Simulation summary

Ti3Cr2C2N3 in I4mm / hybrid DFT (HSE06) / largest on-site spin moment: 2.814 μB
Ca2CoCuN2 in Pmmm / hybrid DFT (HSE06) / largest on-site spin moment: 1.731 μB
Zr5Mn4Ru in P4/mmm / DFT (LDA) / largest on-site spin moment: 0.701 μB
Ba2UMnS6 in Fm-3m / r2SCAN+SOC / largest on-site spin moment: 4.001 μB / maximum absolute site-resolved orbital moment m_orb: 0.428 μB
OsTlBr6 in R-3m / HLE17 / largest on-site spin moment: 1.961 μB
TaNb2Co8Al in R3m, spins alternating (11-20) planes / DFT (PBEsol) (remark: doubtful) / largest on-site spin moment: 0.021 μB
Sc2V2AsP3O16 in Cm, in the ferromagnetic phase / TASK / largest on-site spin moment: 1.988 μB
AmI3 in P63/m / PBEsol+SOC / largest on-site spin moment: 5.899 μB / maximum absolute site-resolved orbital moment m_orb: 1.287 μB
RbMgCrCl6 in P312, in the ferromagnetic phase / hybrid DFT (HSE06) / largest on-site spin moment: 2.959 μB
Ca3NiN2O in P4/mmm / DFT (r2SCAN) (remark: not the ground state) / largest on-site spin moment: 1.093 μB
Ni3Pb in Pm-3m, with the lattice vectors of Pd3Pb / BLYP / largest on-site spin moment: 0.000 μB
CsIrF6 in R-3m / hybrid DFT (HSE06) / largest on-site spin moment: 1.401 μB
CrRuIrGa in R3m, under uniaxial strain of +2% in the [1-100] direction, other dimensions fixed / hybrid DFT (HSE06) / largest on-site spin moment: 2.707 μB
A-type Gd2O3, +1.8% shear deformation between [11-20] and [1-100] / hybrid DFT (HSE06) / largest on-site spin moment: 6.844 μB
Cs2MnF6 in P-3m1, (0001)-plane biaxial strain: -2% / DFT (LDA) / largest on-site spin moment: 2.628 μB / ΔE vs. the undeformed cell: 3.285 meV/atom / average in-plane normal stress (+ tensile, − compressive): -1.426 GPa
TiRhCoGe in R3m / MS1 / largest on-site spin moment: 1.564 μB
YCuF6 in R-3 / HLE17 / largest on-site spin moment: 1.032 μB
HfFe2O in Cmmm, moments aligned in the same direction / AM05 / largest on-site spin moment: 2.533 μB
VMo3SSe7 in P3m1 / DFT (r2SCAN) / largest on-site spin moment: 1.167 μB
Sr3Ir2CrO9 in Cmcm / DFT (r2SCAN) / largest on-site spin moment: 2.640 μB
C10H12Br2CuN4O2 in P-1, under 2 GPa / Hartree-Fock / largest on-site spin moment: 0.891 μB
CrPSiO in Pmc21, spiral order, spins rotating in 90° steps / hybrid DFT (HSE06) / largest on-site spin moment: 3.982 μB
pyrochlore Lu2V2O7 in Fd-3m, spins ferromagnetic / hybrid DFT (HSE06) / largest on-site spin moment: 1.002 μB; vs expt.: Lu2V2O7 (Fd-3m): ordered moment = 0.95 μB (powder, for V, 5 K, SQUID saturation moment per V)
Sc3FeO6 in Cmc21, ferromagnetic (001) sheets with alternating magnetization / Hartree-Fock / largest on-site spin moment: 4.556 μB
BaMnSb2O8 in C2/m, spins parallel / GAM / largest on-site spin moment: 2.978 μB
Ba2FeO5 in I4mm, spiral order, spins rotating in 120° steps / DFT (PBEsol) / largest on-site spin moment: 1.519 μB / energy relative to the FM-initialized state: -0.662 meV per Fe atom
Mn2CoAl in F-43m, -1.5% biaxial strain in the (110) plane / N12 (remark: doubtful) / largest on-site spin moment: 2.053 μB / ΔE vs. the undeformed cell: 7.445 meV/atom / average in-plane normal stress (+ tensile, − compressive): -7.167 GPa
UPd5Al2 in I4/mmm, (110)-plane biaxial strain: +1.5% / DFT (PBEsol) (remark: doubtful: the result may have an error that comes from the set-up or the analysis) / largest on-site spin moment: 1.920 μB
Zn7CuO8 in P4/mmm / DFT (r2SCAN) (remark: doubtful: two programs disagree under PBEsol) / largest on-site spin moment: 0.646 μB
CsNaMnH6 in F-43m / hybrid DFT (HSE06) / largest on-site spin moment: 3.245 μB
InCdTiCl6 in P312 / optB86b-vdW / largest on-site spin moment: 0.841 μB
Sr2CuCrO3S in Pmmn, spins parallel / PBEsol+U / largest on-site spin moment: 2.345 μB